First-principles data

Within hybrid DFT (HSE06), Zn3SiO5 (P1) is found to have a theoretical bandgap energy of 3.80 eV. Within hybrid DFT (HSE06), beta-copper iodide (P-3m1) is found to have a theoretical bandgap energy of 2.89 eV. In experiments on CuI (sphalerite, F-43m), the band gap is 2.95 eV (298 K, direct). Within DFT (r2SCAN), NaTiON (Pmmn) is found to have a theoretical bandgap energy of 1.29 eV. Hf4CuSi4 (C2/m) was studied in DFT (r2SCAN), where its theoretical bandgap energy equals 0.00 eV. Within hybrid DFT (HSE06), Ca2BeSi3N6 (P1) is found to have a theoretical bandgap energy of 4.59 eV. Within DFT (r2SCAN), HfCo3BeB (P-6m2) is found to have a theoretical bandgap energy of 0.00 eV. HfSeI2 (Pnma) was studied in hybrid DFT (HSE06), where its theoretical bandgap energy equals 1.81 eV. ScAl3C3 (P6_3/mmc) was studied in DD-r2SCANH, where its theoretical bandgap energy equals 0.79 eV. brannerite-type zinc metavanadate was studied in DD-r2SCANH with spin-orbit coupling, where its theoretical bandgap energy equals 4.00 eV. When ZnV2O6 (C2/m) is measured, the band gap is 2.09 eV (powder, diffuse reflectance). AcRhF6 (R-3) was studied in DFT (r2SCAN), where its theoretical bandgap energy equals 2.73 eV. ScRhGeH (P4/nmm) was studied in DFT (r2SCAN), where its theoretical bandgap energy equals 0.00 eV. Li3BiS3 (P2_1/m) was studied in hybrid DFT (HSE06), where its theoretical bandgap energy equals 1.25 eV. Within r2SCAN+rVV10, Cs2NaAlCl6 (Fm-3m) is found to have a theoretical bandgap energy of 4.88 eV. MgSb2Se4 (Fd-3m) was studied in hybrid DFT (HSE06), where its theoretical bandgap energy equals 1.31 eV. TiCuGa (P6_3/mmc) was studied in r2SCAN+rVV10, where its theoretical bandgap energy equals 0.00 eV. Within evGW0, La2ZnO4 (I4/mmm) is found to have a theoretical bandgap energy of 2.70 eV. MoSe2 (molybdenum diselenide) (P-6m2) was studied in HSE06+D3, where its theoretical bandgap energy equals 1.67 eV. Experiment gives MoSe2 (P-6m2) an optical gap of 1.64 eV (film, 1 layer, 12 K, micro-photoluminescence). Within hybrid DFT (HSE06), Rb2WS4 (Pnma) is found to have a theoretical bandgap energy of 2.82 eV. NiGe3P4 (I-42m) was studied in hybrid DFT (HSE06), where its theoretical bandgap energy equals 0.34 eV. tetradymite Bi2Te2S was studied in hybrid DFT (HSE06), where its theoretical bandgap energy equals 0.84 eV. In the lab, Bi2Te2S (R-3m) shows a band gap of 0.22 eV (polycrystal, from the Seebeck coefficient against temperature). InBi (indium bismuthide) (P4/nmm) was studied in DFT (LDA), where its theoretical bandgap energy equals 0.00 eV. Within r2SCAN+rVV10, CsCuMoSe4 (I-4) is found to have a theoretical bandgap energy of 1.17 eV. Within HSE06 with spin-orbit coupling, LiPt2S3 (P6_3mc) is found to have a theoretical bandgap energy of 1.98 eV. RbTa(BO3)2 (R-3) was studied in hybrid DFT (HSE06), where its theoretical bandgap energy equals 4.58 eV.